Calculated properties

We ran GFN1-xTB (tight binding) on SnGe [F-43m] and found that its volume per atom is 28.3 Å^3/atom.
We ran PET-OMat-S (machine-learned potential) on rhombohedral MgHgS2 [R3m, rhombohedral] and found that its volume per atom is 24.9 Å^3/atom.
We ran GGA-PBEsol on rhombohedral In3GaSbP3 [R3m, rhombohedral] and found that its volume per atom is 26.1 Å^3/atom.
When Ba2NbRuO6 [Fm-3m] is calculated with r²SCAN, the volume per atom is 13.3 Å^3/atom.
We ran GGA-PBEsol on monoclinic PtPdSi2 [Pm, monoclinic] and found that its volume per atom is 14.7 Å^3/atom.
When monoclinic Hf3SnS5Se2Te [Cm, monoclinic] is calculated with GGA-PBE, the volume per atom is 25.7 Å^3/atom.
When In3Sb [Pmm2] is calculated with PET-OMAD-S (machine-learned potential) (remark: doubtful: it relaxed to a cell whose proportions differ from the given one's by over 8%), the volume per atom is 26.1 Å^3/atom.
When TeSe2 [C2] is calculated with PET-OMat-S+D3(BJ) (machine-learned potential), the volume per atom is 26.9 Å^3/atom.
When vanadium aluminium carbide MAX phase [P63/mmc, hexagonal] is calculated with PET-OMAD-S (machine-learned potential), the volume per atom is 11.7 Å^3/atom.
We ran vdW-DF-C09 on LuAlO3 [R3c] and found that its volume per atom is 10.0 Å^3/atom.
We ran r²SCAN on cubic KNaTaNbO6 [F-43m, cubic] and found that its volume per atom is 12.5 Å^3/atom.
When Li2MnTa3O8 [R3m] is calculated with PET-OMat-S (machine-learned potential), the volume per atom is 11.7 Å^3/atom.
When orthorhombic ZnCdTeSe [Pmm2, orthorhombic] is calculated with PET-MAD-S 1.6 (machine-learned potential), the volume per atom is 28.6 Å^3/atom.
When monoclinic Mg3ZnSeS3 [Cm, monoclinic] is calculated with r²SCAN, the volume per atom is 22.7 Å^3/atom.
When HfZrSn2O8 [P222] is calculated with vdW-DF, the volume per atom is 12.1 Å^3/atom.
Experiment gives CsPbCl3 (Pm-3m) a volume of 35.22 Å³/atom (diffraction). We ran r²SCAN on cubic CsPbCl3 [Pm-3m] and found that its volume per atom is 36.5 Å^3/atom.
When triclinic MoWV2O8 [P1, triclinic] is calculated with vdW-DF2, the volume per atom is 11.2 Å^3/atom.
When Zr3Si3N8 [R3] is calculated with PET-OMat-S (machine-learned potential), the volume per atom is 12.0 Å^3/atom.
When Mg2Zn2S3Se [P3m1] is calculated with SevenNet-l3i5 (machine-learned potential), the volume per atom is 22.6 Å^3/atom.
We ran PET-MAD-S 1.6+D3(BJ) (machine-learned potential) on W4SeS7 [R3m] and found that its volume per atom is 18.2 Å^3/atom.
Experiment gives SnSe2 (P-3m1) a volume of 25.73 Å³/atom (diffraction). We ran rev-vdW-DF2 on 1T-SnSe2 [P-3m1] and found that its volume per atom is 26.3 Å^3/atom.
When AlF3 (R-3c) is measured, the volume is 10.90 Å³/atom (diffraction). When alpha-aluminium trifluoride is calculated with rVV10, the volume per atom is 10.9 Å^3/atom.
We ran MACE-MPA-0 (machine-learned potential) on Si3CGe2 [I-4m2] (remark: doubtful: it relaxed to a cell whose proportions differ from the given one's by over 8%) and found that its volume per atom is 17.1 Å^3/atom.
When PtCoCuNi5 [I212121] is calculated with EAM (force field), the volume per atom is 11.3 Å^3/atom.